cubic SrTiO3 [Pm-3m] | DFT-r2SCAN | calculated E_gap: 2.26 eV [measured: band gap 3.3 eV (perovskite)]
LuCuSi [P63/mmc] | DFT-r2SCAN | DOS within ~0.4 eV of E_F: 0.344 states/eV per atom